Computed values

DFT (PBEsol) run on TlSe-type TlInTe2 (I4/mcm), on the lattice of TlInSe2 finished: calculated band gap Eg = 0.00 eV; vs measured: unstrained TlInTe2 (I4/mcm): band gap 0.86 eV (indirect)
GW (G0W0@PBE) run on zinc blende BP, uniaxial [111] strain of -3%, laterally clamped finished: calculated band gap Eg = 1.60 eV; vs measured: unstrained BP (zinc blende, F-43m): band gap 2.0 eV
r2SCAN+rVV10 run on Ca3PCl3 (Pm-3m), +3% biaxial strain in the (001) plane finished: calculated band gap Eg = 2.13 eV
HSE06@PBE run on CdMgSe2 (P3m1) finished: calculated band gap Eg = 2.25 eV
PBE0@PBE run on zinc-blende InP (F-43m) finished: calculated band gap Eg = 1.99 eV; vs measured: band gap 1.41 eV (zincblende, 0 K)
GW (G0W0@PBE) run on CaF2 (calcium fluoride) (Fm-3m, cubic), -1% biaxial strain parallel to (111) finished: calculated band gap Eg = 10.65 eV; vs measured: unstrained CaF2 (Fm-3m): band gap 12.1 eV
HSE06@PBE run on CdCl2-type Br2Cd (R-3m, rhombohedral), external pressure of 4 GPa finished: calculated band gap Eg = 3.78 eV; vs measured: Br2Cd (R-3m) at ambient pressure: optical gap 4.96 eV (lowest exciton absorption band)
rSCAN run on InScN2 (indium scandium nitride) (P-4m2, tetragonal) finished: calculated band gap Eg = 1.67 eV
HSE06@PBE run on Be2SSe (P-4m2, tetragonal) finished: calculated band gap Eg = 3.35 eV
GW (G0W0@PBE) run on B1 HK finished: calculated band gap Eg = 6.11 eV
GW (G0W0@PBEsol) run on wurtzite CdSe (P63mc, hexagonal) finished: calculated band gap Eg = 1.27 eV; vs measured: band gap 1.74 eV (hexagonal)
GW (G0W0@PBE) run on half-Heusler GePdTi finished: calculated band gap Eg = 0.82 eV
PBE+D3 run on Ba3CdO4 (barium cadmium oxide) (Pm-3m, cubic) finished: calculated band gap Eg = 0.00 eV
SCAN run on half-Heusler NiSbSc, under biaxial strain of +2.25% in the (001) plane, other dimensions fixed finished: calculated band gap Eg = 0.27 eV; vs measured: unstrained NiSbSc (F-43m): band gap 0.38 eV (Arrhenius fit of resistivity)
HSE06 hybrid DFT run on AlGaPSb (Pmm2, orthorhombic), uniaxial [010] strain of -3.6%, laterally clamped finished: calculated band gap Eg = 0.71 eV
PBE0@PBE run on sinoite (N2OSi2) finished: calculated band gap Eg = 7.26 eV
GW (G0W0@PBE) run on AlN (aluminum nitride), external pressure of 15 GPa finished: calculated band gap Eg = 6.28 eV; vs measured: AlN (2H, P63mc) at ambient pressure: band gap 6.2 eV (300 K)
r2SCANh run on CaCl2 (calcium chloride) (Fm-3m, cubic) finished: calculated band gap Eg = 6.16 eV; vs measured: CaCl2 (Pnnm): band gap 10.5 eV (single crystal, XPS and quantum yield)
GW (G0W0@PBE) run on 1T-S2Sn, ε_[1-100] = -1.5%, uniaxial (remark: doubtful: the step to a band edge, which was taken from another method's bands, may not hold here) finished: calculated band gap Eg = 1.92 eV; vs measured: unstrained S2Sn (berndtite, P-3m1): band gap 2.1 eV
HSE06@PBE run on CuAu-ordered GaAlAs2 (P-4m2) finished: calculated band gap Eg = 1.77 eV
HSE06 hybrid DFT run on B1 SSr, external pressure of 4 GPa finished: calculated band gap Eg = 3.25 eV; vs measured: SSr (Fm-3m) at ambient pressure: band gap 4.1 eV (298 K)
HSE06@PBE run on 2H-SiC (P63mc), -1.5% biaxial strain in the (10-10) plane finished: calculated band gap Eg = 3.15 eV; vs measured: unstrained SiC (2H, P63mc): band gap 3.2 eV
PBE0@PBE run on BN (P-6m2, hexagonal), -3% biaxial strain parallel to (0001) finished: calculated band gap Eg = 6.53 eV; vs measured: unstrained BN (P-6m2): optical gap 6.04 eV (deep-UV cryogenic micro-photoluminescence of the exciton)
GW (G0W0@PBE) run on rock-salt KBr (Fm-3m) finished: calculated band gap Eg = 7.11 eV; vs measured: band gap 7.5 eV
HSE06@PBE run on BaMg2As2 (barium magnesium arsenide) (P-3m1, trigonal), with the lattice vectors of BaMg2Sb2 finished: calculated band gap Eg = 1.43 eV
DFT (PBEsol) run on thortveitite-type O7Sc2Si2 finished: calculated band gap Eg = 4.39 eV
GW (G0W0@PBE) run on zinc blende AgI finished: calculated band gap Eg = 2.41 eV; vs measured: band gap 2.8 eV (zincblende)
GLLB-SC run on MgAl2O4 spinel (Fd-3m), at 3 GPa finished: calculated band gap Eg = 9.11 eV
AM05 run on intermetallic ScCu (Pm-3m, cubic), with the lattice vectors of YCu finished: calculated band gap Eg = 0.00 eV; vs measured: unstrained ScCu (CsCl type, Pm-3m): band gap 0 eV (a metal, no gap)
WC run on SiGe (P-3m1), +3% biaxial strain in the (0001) plane, other dimensions held finished: calculated band gap Eg = 0.00 eV; vs measured: Si0.5Ge0.5 (alloy, amorphous): optical gap 1.43 eV (film, hydrogenated a-Si,Ge:H, about 50 at.% Ge, magnetron sputtered, Tauc plot)
r2SCANh run on PbHgO2 (lead mercury oxide) (R-3m, rhombohedral) finished: calculated band gap Eg = 2.06 eV
PBE0 run on rock-salt CaSe (Fm-3m), -3% biaxial strain in the (001) plane, other dimensions held finished: calculated band gap Eg = 3.44 eV; vs measured: unstrained CaSe (NaCl type, Fm-3m): band gap 3.85 eV (single crystal, 2 K, indirect, X conduction band to Gamma valence band)